Computed values

## trigonal TaZrC [P31m]
SevenNet-0 (machine-learned potential) results
remark: without LO-TO splitting
highest-frequency Γ mode without LO–TO splitting: 555 cm⁻¹

## tetragonal LaRu₂GeP [I4mm], +2% biaxial strain in the (001) plane, other dimensions held
SevenNet-0 (machine-learned potential) results
remark: without LO-TO splitting
highest-frequency Γ mode without LO–TO splitting: 321 cm⁻¹

## orthorhombic Sr₃Ga₄ [Immm]
GGA-PBEsol results
remark: without LO-TO splitting
highest-frequency Γ mode without LO–TO splitting: 205 cm⁻¹

## GaAl3N3As [P3m1]
rVV10 results
remark: without LO-TO splitting
highest-frequency Γ mode without LO–TO splitting: 758 cm⁻¹

## ZnS [P3m1], +2.4% biaxial strain in the (0001) plane
GGA-PBEsol results
remark: without LO-TO splitting
highest-frequency Γ mode without LO–TO splitting: 330 cm⁻¹
experiment: unstrained ZnS (F-43m): highest zone-centre phonon = 277 cm⁻¹ (Raman scattering at room temperature)

## Sc3SeP2 [Immm]
PET-OMat-S (machine-learned potential) results
remark: without LO-TO splitting
highest-frequency Γ mode without LO–TO splitting: 325 cm⁻¹

## InGa4P5 [I-4]
PET-OMAD-S (machine-learned potential) results
remark: without LO-TO splitting
highest-frequency Γ mode without LO–TO splitting: 367 cm⁻¹

## HfIr3 [Pm-3m], at 2 GPa
HSE results
remark: without LO-TO splitting
highest-frequency Γ mode without LO–TO splitting: 182 cm⁻¹